Simulation summary

| compound | symmetry | case | functional | result | experiment |
|---|---|---|---|---|---|
| Tl3Ho5 | P63/mcm, hexagonal | - | PBEsol | density 10.87 g/cm³; states at Fermi level 1.22 per eV per atom | - |
| ReBr2Cl2 | Fdd2, orthorhombic | - | r²SCAN+rVV10 | largest altermagnetic splitting 0.32 eV; mean altermagnetic splitting 0.055 eV; lead of the best altermagnetic order over the best other 3.9 meV per magnetic atom | - |
| SBrF6B | Cm, monoclinic | - | r²SCAN+D3 | volume 16 Å³/atom | - |
| AlBO3 | Pna21 | - | HSE06 | theoretical least direct gap 7.38 eV; density 2.87 g/cm³; energy above competing phases 109 meV/atom | - |
| BaPtF6 (barium hexafluoridoplatinate(IV)) | R-3, rhombohedral | - | r²SCAN+rVV10 | net magnetic moment 0.0 μB/atom | - |
| Hg2CdO6S | P-1, triclinic | - | PBE | density 6.78 g/cm³; energy above competing phases -32 meV/atom; cohesive energy 3.26 eV/atom | - |
| Cs3Co2O5 | Pm | element: Co | PBEsol+U+V (U and V by linear response) | band gap by PBEsol+U+V 2.65 eV | - |
| Mn3K2O4 | Ibam, orthorhombic | - | r²SCAN+rVV10 | density 3.94 g/cm³; energy above competing phases 12 meV/atom; cohesive energy 4.42 eV/atom | - |
| BePt2PdCa2 | C2/m, monoclinic | - | r2SCAN | volume 17 Å³/atom | - |
| IrZr | Cmcm, orthorhombic | - | PBE | volume 19 Å³/atom | IrZr (Pm-3m): volume = 18.26 Å³/atom (diffraction) |
| Ni2Re3V | P-62m, hexagonal | - | r2SCAN | net magnetic moment 0.0 μB/atom | - |
| Na2BeO2 (sodium beryllate) | Ibam, orthorhombic | - | the RPA on the volume (on PBEsol's orbitals) | volume by the RPA 10.19 Å³ per atom | Na2BeO2 (P21): volume = 11.89 Å³/atom (diffraction) |